Computed values

Q: What does r2SCAN-L give for rhombohedral intermetallic FeNi2Ag (R-3m)?
A: The magnetic moment is 1.02 Bohr magnetons per atom.

Task: estimate the HISS result for rhombohedral Cr2Ti3Si2C7 (R3m) (with the lattice vectors of Ti3Mo2Si2C7).
Answer: highest spin magnetic moment among all atomic sites 2.384 Bohr magnetons

Task: estimate the PBEsol result for tetragonal intermetallic Ti3Sn (P4/mmm).
Answer: formation enthalpy -0.32 eV atom⁻¹

Task: estimate the PET-OMAD-S (machine-learned potential) result for antifluorite Mg2Si (biaxially strained by -1.5% in the (110) plane) (remark: without LO-TO splitting).
Answer: highest Γ-point phonon frequency 302 1/cm
Experimentally, unstrained Mg2Si (Fm-3m) has a highest zone-centre phonon of 267 cm⁻¹ (at 300 K).

Task: estimate the MS2 result for tetragonal intermetallic AuGa (I41/amd) (remark: doubtful: it includes the strain energy of another functional's geometry).
Answer: formation enthalpy -0.12 eV atom⁻¹

Task: estimate the HSE06 result for rhombohedral In3BP4 (R3m).
Answer: calculated energy band gap 0.41 eV

Q: What does HSE06 give for Ag3Co3SeS5 (Cm)?
A: The formation enthalpy is -0.42 eV atom⁻¹.

Task: estimate the r2SCAN result for orthorhombic Mg2BaSeS2 (Immm).
Answer: calculated energy band gap 2.26 eV

Q: What does PBEsol give for TiNiCu (Cmcm)?
A: The calculated energy band gap is 0.00 eV.

Task: estimate the r2SCAN result for tetragonal intermetallic Pt4Zn3Al (I4/mmm).
Answer: minimum optical phonon frequency ω_min at the Γ point (imaginary modes negative) 68.80 1/cm

Task: estimate the HSE06 result for Na2YBiTe4 (P2/m) (+1% biaxial strain in the (100) plane).
Answer: calculated minimum direct band gap 2.040 eV

Task: estimate the HSE12s result for orthorhombic ordered In0.4Ga0.6As (Imm2).
Answer: calculated energy band gap 0.85 eV
In experiments on In0.4Ga0.6As (alloy, F-43m), the band gap is 0.9 eV (polycrystal, direct, n-type, extrapolated to 0 K, optical absorption).

Q: What does PBEsol give for monoclinic potassium copper hydride KCuH2 (C2/m) (+3% strain applied along the [001] axis)?
A: The minimum optical phonon frequency ω_min at the Γ point (imaginary modes negative) is 64.15 1/cm, the average ε∞ is 4.572 and the long-wavelength refractive index n∞ averaged over polarisation directions is 2.138.

Q: What does PBEsol+DMFT give for Cr2Mn (Cmcm)?
A: The largest screened d-shell local moment in the paramagnetic phase is 0.424 Bohr magnetons, the maximum short-time (τ = 0) d-shell moment is 2.011 Bohr magnetons and the quasiparticle mass enhancement is 1.389.

Task: estimate the optB86b-vdW result for WVC2 (P-6).
Answer: density of electronic states g(E) within roughly 0.4 eV on either side of the Fermi level 0.414 states/eV per atom

Task: estimate the MVS result for orthorhombic intermetallic MnCoPtNi (Pmmm) (+1.5% biaxial strain parallel to (001), zero out-of-plane strain).
Answer: density of electronic states g(E) within roughly 0.2 eV on either side of the Fermi level 0.936 states/eV per atom, mean Fermi velocity ⟨vF⟩ 3.211 10⁵ m/s, spin polarization near the Fermi level -66.99 % and highest spin magnetic moment among all atomic sites 3.719 Bohr magnetons